DFT results

r²SCAN run on Pt₅Se₄ (P2₁/c) finished: formation enthalpy = -0.38 eV per atom; vs measured: formation enthalpy = -0.27831 eV/atom
r²SCAN run on CoK₃Mn₂P₃ (Pmmn) finished: total magnetic moment per atom = 0.27 μB per atom
r²SCAN run on CaGeIrO₆ (P312) finished: formation enthalpy = -1.72 eV per atom
PBE run on F₄MoNa (P2/c) finished: density = 4.03 g cm⁻³, decomposition energy (negative if stable) = 61 meV per atom, cohesive energy = 4.45 eV per atom
r2SCAN+rVV10 run on Bi₂Ge₅S₈ (Cm) finished: V/N = 22.5 Å³ per atom
r²SCAN run on LiO₆ScSi₂ (Pbcn) finished: r2SCAN electronic dielectric constant = 2.97
HSE06 run on Br₆OSi₂ (P4₂nm) finished: calculated direct band gap = 5.66 eV
r2SCAN+rVV10 run on EuO(OH) (R3m) finished: V/N = 13.3 Å³ per atom
HSE06 run on LiLu3O5 (P-1) finished: total magnetic moment per atom = 0.00 μB per atom
r²SCAN run on B₂CdO₆Ti (P6₃/m) finished: V/N = 10.3 Å³ per atom
r2SCAN+rVV10 run on TaVO3(OH) (P21) finished: V/N = 9.9 Å³ per atom
PBE run on O₂RbSc (R-3m) finished: bulk modulus B_0 = 95 GPa
HSE06 run on BN (P6₃mc) finished: calculated band gap E_g = 6.91 eV; vs measured: BN (hexagonal, P63/mmc): band gap = 6.4 eV (approximate)
harmonic phonons (r2SCAN+U, with PBEsol+U's Born charges) run on CaF₆Mo (Fm-3m) finished: lowest q = 0 optical phonon wavenumber at the r2SCAN+U level (negative for an unstable mode) = -21 1/cm, highest Γ-point phonon frequency without LO-TO splitting (r2SCAN+U) = 652 1/cm, min ω_ph(q) over cell-doubling q (r2SCAN+U, < 0 if imaginary) = -19 1/cm, imaginary soft-mode frequency from r2SCAN with a Hubbard U correction (most negative value, 0 if none) = -21 1/cm, highest r2SCAN+U phonon frequency = 660 1/cm
r²SCAN run on CuNSr (Pnma) finished: V/N = 17.7 Å³ per atom; vs measured: volume = 17.92 Å³/atom (diffraction)
r2SCAN+rVV10 run on BaF₄Mn (Cmc2₁) finished: V/N = 15.5 Å³ per atom; vs measured: volume = 15.93 Å³/atom (245 K, diffraction)
r²SCAN run on orthorhombic GdO₃Sc finished: total magnetic moment per atom = 0.00 μB per atom
r²SCAN run on ordered Hf₀.₅Zr₀.₅OF₂ (Imm2) finished: calculated direct band gap = 5.24 eV
r2SCAN+D4 run on BrLuS (Pmmn) finished: V/N = 28.2 Å³ per atom
r2SCAN+rVV10 run on BrF₄K (I4/mcm) finished: V/N = 17.0 Å³ per atom; vs measured: volume = 17.63 Å³/atom (diffraction)
r2SCANh run on GaAl2P3 (Cmc21) finished: formation enthalpy = -0.69 eV per atom
r2SCAN+D4 run on SeTaTe (Pmma) finished: total magnetic moment per atom = 0.00 μB per atom
r²SCAN run on BGaMn₃ (Pm-3m) finished: total magnetic moment per atom = 1.93 μB per atom
r2SCANh run on GaO₂Tl (Ima2) finished: calculated direct band gap = 3.48 eV, calculated band gap with SOC = 3.14 eV, density = 8.14 g cm⁻³, decomposition energy (negative if stable) = -16 meV per atom